Q: What does PBEsol give for CdZn4S3Se2 [R3m, No. 160]?
A: The cell volume per atom is 21.4 A^3/atom.

Q: What does PET-OMAD-S (machine-learned potential) give for Rb2AuCl [Cmcm, No. 63]?
A: The cell volume per atom is 35.5 A^3/atom.

Q: What does PET-OMAD-S (machine-learned potential) give for CuAuSn [I4/mmm, No. 139] (biaxial ε∥ = +0.5%, (001) plane)?
A: The cell volume per atom is 17.8 A^3/atom.

Task: estimate the optPBE-vdW result for CsCl-type KH (biaxial ε∥ = +1.2%, (001) plane).
Answer: cell volume per atom 20.0 A^3/atom
In experiments on unstrained KH (Fm-3m), the volume is 23.15 Å³/atom (diffraction).

Task: estimate the optB86b-vdW result for Pb3Sn2SeTe4 [I4mm, No. 107] (1.5 GPa).
Answer: cell volume per atom 31.5 A^3/atom

Task: estimate the r2SCAN+SOC result for Sr4TeSI2 [P2/m, No. 10].
Answer: cell volume per atom 34.7 A^3/atom

Q: What does HISS+SOC give for BaAg2GeS4 [I222] (remark: doubtful)?
A: The cell volume per atom is 23.7 A^3/atom.
Measurements on BaAg2GeS4 (I-42m) find a volume of 23.36 Å³/atom (diffraction).

Task: estimate the PBEsol result for bcc Au.
Answer: cell volume per atom 17.1 A^3/atom
In the lab, Au (Fm-3m) shows a volume of 16.88 Å³/atom (293 K, diffraction).

Task: estimate the r2SCAN+rVV10 result for CdCN2 [R-3m, No. 166].
Answer: cell volume per atom 13.0 A^3/atom
Experimentally, CdCN2 (R-3m) has a volume of 13.10 Å³/atom (diffraction).

Task: estimate the SevenNet-l3i5 (machine-learned potential) result for HfBi2 [P4/nmm].
Answer: cell volume per atom 28.3 A^3/atom

Task: estimate the GFN1-xTB (tight binding) result for Sn2GeSi [P-4m2, No. 115].
Answer: cell volume per atom 27.9 A^3/atom

Task: estimate the r2SCAN+SOC result for VCuPd2 [P4/mmm, No. 123].
Answer: cell volume per atom 13.6 A^3/atom